Calculated properties

With Tersoff (force field), we obtain for C2Si (#156) ((0001)-plane biaxial strain: -3.6%, cell clamped out of plane) (remark: without LO-TO splitting) a maximum zone-center phonon frequency (no LO-TO splitting) of 1505 cm⁻¹.

Calculations on Lu2ScAlO6 (#123) with MACE-MPA-0 (machine-learned potential) (remark: without LO-TO splitting) yield a maximum zone-center phonon frequency (no LO-TO splitting) of 857 cm⁻¹.

Calculations on cubic KBH4 (#216) (+2% strain along [110], no Poisson relaxation) with DFT (PBE) (remark: without LO-TO splitting) yield a maximum zone-center phonon frequency (no LO-TO splitting) of 2342 cm⁻¹. Experiment gives unstrained KBH4 (rock salt type, face-centred cubic, Fm-3m) a highest zone-centre phonon of 2305 cm⁻¹ (powder, Raman spectroscopy).

Calculations on In2AlP2Sb (#44) (+0.75% biaxial strain parallel to (100)) with PET-OMAD-S (machine-learned potential) (remark: without LO-TO splitting) yield a maximum zone-center phonon frequency (no LO-TO splitting) of 373 cm⁻¹.

With DFT (PBEsol), we obtain for HfZrO4 (#115) (strained +1.5% in shear between [001] and [110]) (remark: without LO-TO splitting) a maximum zone-center phonon frequency (no LO-TO splitting) of 656 cm⁻¹.

Calculations on Bi2CdS4 (#122) with PET-OMAD-S (machine-learned potential) (remark: without LO-TO splitting) yield a maximum zone-center phonon frequency (no LO-TO splitting) of 299 cm⁻¹.

Calculations on rock-salt HfN (#225) with DFT (PBE) (remark: without LO-TO splitting) yield a maximum zone-center phonon frequency (no LO-TO splitting) of 488 cm⁻¹.

Calculations on Co3Pt2Cu3 (#99) with EAM (force field) (remark: without LO-TO splitting) yield a maximum zone-center phonon frequency (no LO-TO splitting) of 278 cm⁻¹.